DFT results

At the r²SCAN level, TiTaNb2W4 (space group C2/m) shows a unit cell dimension a of 5.559 Å, a unit cell dimension b of 9.063 Å, a c-axis lattice parameter of 5.612 Å, a density ρ of 14.36 g/cm³, a nearest-neighbor distance averaged over all atoms of 2.769 Å and a β (conventional cell) of 109.8 degrees.
At the r²SCAN level, Ba2HfOS3 (space group Immm) shows a unit cell dimension a of 4.128 Å, a unit cell dimension b of 5.031 Å, a c-axis lattice parameter of 16.26 Å, a density ρ of 5.560 g/cm³ and a nearest-neighbor distance averaged over all atoms of 2.590 Å.
At the r²SCAN level, Mg3YTe4 (space group Cmmm) (+2% biaxial strain in the (001) plane) shows a unit cell dimension a of 8.832 Å, a unit cell dimension b of 12.38 Å, a c-axis lattice parameter of 4.147 Å, a density ρ of 4.923 g/cm³, a nearest-neighbor distance averaged over all atoms of 3.013 Å and a d_min(Te–first shell) of 2.964 Å.
At the rev-vdW-DF2 level, Sb4S3Te3 (space group Cm) shows a unit cell dimension a of 19.53 Å, a unit cell dimension b of 4.105 Å, a c-axis lattice parameter of 7.130 Å, a density ρ of 5.658 g/cm³, a nearest-neighbor distance averaged over all atoms of 2.824 Å and a β (conventional cell) of 97.37 degrees.
At the PBEsol level, RbAgBr3 (space group I4/m) shows a unit cell dimension a of 7.486 Å, a c-axis lattice parameter of 10.68 Å, a density ρ of 4.804 g/cm³, a nearest-neighbor distance averaged over all atoms of 2.812 Å, a d_min(Rb–first shell) of 3.696 Å and a d_max from Rb to its first coordination shell of 3.826 Å.
At the r²SCAN+D3(BJ) level, PtN2O2 (space group R-3m) (+1.2% uniaxial strain along [1-100]) shows a unit cell dimension a of 3.171 Å, a density ρ of 6.270 g/cm³, a nearest-neighbor distance averaged over all atoms of 1.666 Å, a d_min(Pt–first shell) of 2.039 Å, a d_max from Pt to its first coordination shell of 2.046 Å and an avg. transverse strain εT of -0.362 %.
According to PBEsol, CrB2 (chromium diboride) (space group Cmmm) (spins up-up-down-down) has a unit cell dimension a of 2.934 Å, a unit cell dimension b of 5.102 Å, a c-axis lattice parameter of 2.999 Å, a density ρ of 5.445 g/cm³ and a nearest-neighbor distance averaged over all atoms of 1.884 Å. When CrB2 (P6/mmm) is measured, the density is 5.15 g/cm³.
According to HSE06, NaAgI6 (space group P-1) (+1.5% biaxial strain in the (001) plane) has a unit cell dimension a of 4.808 Å, a unit cell dimension b of 7.796 Å, a c-axis lattice parameter of 10.24 Å, a density ρ of 3.932 g/cm³, a nearest-neighbor distance averaged over all atoms of 2.768 Å and a d_min(I–first shell) of 2.689 Å.
At the HSE06 level, CuBC4N4 (copper(I) tetracyanoborate) (space group P-43m) shows a unit cell dimension a of 5.441 Å, a density ρ of 1.839 g/cm³, a nearest-neighbor distance averaged over all atoms of 1.277 Å, a d_min(C–first shell) of 1.151 Å and a d_max from C to its first coordination shell of 1.151 Å. Measurements on CuBC4N4 (P-43m) find a = 5.431 Å (X-ray diffraction) and a density of 1.94 g/cm³ (experimental density, not X-ray).
At the HSE06 level, SrGeBr6 (space group Fm-3m) shows a unit cell dimension a of 11.03 Å, a density ρ of 3.164 g/cm³ and a nearest-neighbor distance averaged over all atoms of 2.545 Å.
At the r²SCAN level, VPd3 (space group P6_3/mmc) shows a unit cell dimension a of 5.473 Å, a c-axis lattice parameter of 4.458 Å, a density ρ of 10.63 g/cm³ and a nearest-neighbor distance averaged over all atoms of 2.703 Å.
At the PBEsol level, FeCo3Ni3 (space group I4mm) shows a unit cell dimension a of 2.447 Å, a c-axis lattice parameter of 24.51 Å, a density ρ of 9.249 g/cm³ and a nearest-neighbor distance averaged over all atoms of 2.434 Å.
At the r²SCAN+D3(BJ) level, C8H9N3O2S2 (space group P-1) shows a unit cell dimension a of 7.230 Å, a unit cell dimension b of 8.093 Å, a c-axis lattice parameter of 8.383 Å, a density ρ of 1.686 g/cm³ and a nearest-neighbor distance averaged over all atoms of 1.221 Å. Experiment gives it a = 7.377, b = 8.17, c = 8.548 Å (single crystal, 293 K, single-crystal X-ray diffraction, on the paper's own axes).
According to HSE06, Cd5Zn2Te7 (space group R3m) has a unit cell dimension a of 4.550 Å, a c-axis lattice parameter of 78.39 Å, a density ρ of 5.621 g/cm³ and a nearest-neighbor distance averaged over all atoms of 2.762 Å.
According to PBEsol, CoAu5 (space group P4/mmm) has a unit cell dimension a of 2.839 Å, a c-axis lattice parameter of 11.89 Å, a density ρ of 18.10 g/cm³ and a nearest-neighbor distance averaged over all atoms of 2.745 Å.
At the r²SCAN level, Zr3NiO (space group Cmcm) shows a unit cell dimension a of 3.336 Å, a unit cell dimension b of 10.95 Å, a c-axis lattice parameter of 8.788 Å, a density ρ of 7.211 g/cm³, a nearest-neighbor distance averaged over all atoms of 2.366 Å and a d_min(Ni–first shell) of 2.649 Å.
At the r²SCAN+D3(BJ) level, HfTaSe4 (space group P-3m1) (+0.5% biaxial strain in the (0001) plane) shows a unit cell dimension a of 3.639 Å, a c-axis lattice parameter of 12.40 Å, a density ρ of 7.885 g/cm³, a nearest-neighbor distance averaged over all atoms of 2.630 Å, a d_min(Se–first shell) of 2.620 Å and a d_max from Se to its first coordination shell of 2.641 Å.
According to PBEsol, Ba3Ag2P4 (space group C2/m) has a unit cell dimension a of 11.67 Å, a unit cell dimension b of 4.397 Å, a c-axis lattice parameter of 8.507 Å, a density ρ of 5.738 g/cm³, a nearest-neighbor distance averaged over all atoms of 2.657 Å and a β (conventional cell) of 94.51 degrees.
According to r²SCAN, In6P4AsSb (space group P3m1) (at 1.5 GPa) has a unit cell dimension a of 4.228 Å, a c-axis lattice parameter of 20.96 Å, a density ρ of 5.167 g/cm³, a nearest-neighbor distance averaged over all atoms of 2.576 Å, a d_min(In–first shell) of 2.547 Å and a d_max from In to its first coordination shell of 2.808 Å.
At the HSE06 level, AlB2N2P (space group P3m1) (at 6 GPa) shows a unit cell dimension a of 2.935 Å, a c-axis lattice parameter of 14.69 Å, a density ρ of 3.260 g/cm³, a nearest-neighbor distance averaged over all atoms of 1.690 Å, a d_min(B–first shell) of 1.513 Å and a d_max from B to its first coordination shell of 1.948 Å.
At the PBEsol level, hexagonal tungsten carbide shows a unit cell dimension a of 2.899 Å, a c-axis lattice parameter of 2.828 Å, a density ρ of 15.81 g/cm³ and a nearest-neighbor distance averaged over all atoms of 2.191 Å. In experiments on WC (P-6m2), a = 2.91, c = 2.84 Å (hexagonal) and the density is 15.7 g/cm³ (pore-free).
At the r²SCAN+D3(BJ) level, Cu2MoCl6 (space group R-3) (-1.5% biaxial strain in the (0001) plane) shows a unit cell dimension a of 6.110 Å, a c-axis lattice parameter of 17.51 Å, a density ρ of 3.834 g/cm³, a nearest-neighbor distance averaged over all atoms of 2.223 Å, a d_min(Cl–first shell) of 2.200 Å and a d_max from Cl to its first coordination shell of 2.404 Å.
According to r²SCAN, TaWIrNi5 (space group Amm2) has a unit cell dimension a of 4.262 Å, a unit cell dimension b of 5.184 Å, a c-axis lattice parameter of 8.950 Å, a density ρ of 14.28 g/cm³ and a nearest-neighbor distance averaged over all atoms of 2.525 Å.
At the r²SCAN+D3(BJ) level, C4H16Cl4FeN2 (space group P2_1/c) (at 1.5 GPa) shows a unit cell dimension a of 7.492 Å, a unit cell dimension b of 10.74 Å, a c-axis lattice parameter of 14.93 Å, a density ρ of 1.776 g/cm³, a nearest-neighbor distance averaged over all atoms of 1.279 Å and a d_min(Fe–first shell) of 2.261 Å.
According to HSE06, rock-salt scandium nitride (space group Fm-3m) has a unit cell dimension a of 4.489 Å, a density ρ of 4.330 g/cm³, a nearest-neighbor distance averaged over all atoms of 2.244 Å, a d_min(N–first shell) of 2.244 Å and a d_max from N to its first coordination shell of 2.244 Å. Measurements on it find a = 4.501 Å (rock-salt, relaxed) and a density of 4.21 g/cm³ (cubic, theoretical (fully dense) density).
According to r²SCAN, MgNi4Ga3 (space group R-3m) has a unit cell dimension a of 4.106 Å, a c-axis lattice parameter of 20.12 Å, a density ρ of 7.941 g/cm³, a nearest-neighbor distance averaged over all atoms of 2.449 Å, a d_min(Ga–first shell) of 2.384 Å and a d_max from Ga to its first coordination shell of 2.953 Å.
At the r²SCAN+rVV10 level, C2N2Te3 (space group Pnma) (at 2 GPa) shows a unit cell dimension a of 9.788 Å, a unit cell dimension b of 14.14 Å, a c-axis lattice parameter of 4.594 Å, a density ρ of 4.543 g/cm³, a nearest-neighbor distance averaged over all atoms of 1.641 Å and a d_min(C–first shell) of 1.164 Å.
At the HSE06+D3 level, C6H6N2O4S (space group Cc) shows a unit cell dimension a of 7.350 Å, a unit cell dimension b of 14.45 Å, a c-axis lattice parameter of 7.268 Å, a density ρ of 1.744 g/cm³, a nearest-neighbor distance averaged over all atoms of 1.179 Å and a β (conventional cell) of 93.51 degrees.
According to PBEsol, Pu2Rh2In (space group P4/mbm) has a unit cell dimension a of 7.415 Å, a c-axis lattice parameter of 3.667 Å, a density ρ of 13.32 g/cm³, a nearest-neighbor distance averaged over all atoms of 2.780 Å, a d_min(Pu–first shell) of 2.758 Å and a d_max from Pu to its first coordination shell of 2.909 Å.
At the r²SCAN level, TaMoAsP (space group Imm2) (+1.5% uniaxial strain along [100]) shows a unit cell dimension a of 3.359 Å, a unit cell dimension b of 3.360 Å, a c-axis lattice parameter of 11.35 Å, a density ρ of 9.925 g/cm³, a nearest-neighbor distance averaged over all atoms of 2.515 Å and a d_min(Ta–first shell) of 2.532 Å.
At the r²SCAN level, Y2In3GaN6 (space group P4mm) (at 5 GPa) shows a unit cell dimension a of 3.321 Å, a c-axis lattice parameter of 13.77 Å, a density ρ of 7.391 g/cm³, a nearest-neighbor distance averaged over all atoms of 2.228 Å and a mean distance d_avg of the 6 nearest atoms from the In site of 2.337 Å.
At the PBEsol level, RhNiCuPt2 (space group P3m1) (at 3 GPa) shows a unit cell dimension a of 4.035 Å, a c-axis lattice parameter of 4.980 Å, a density ρ of 14.55 g/cm³, a nearest-neighbor distance averaged over all atoms of 2.438 Å and an average distance from the Pt site to its first coordination shell of 2.595 Å.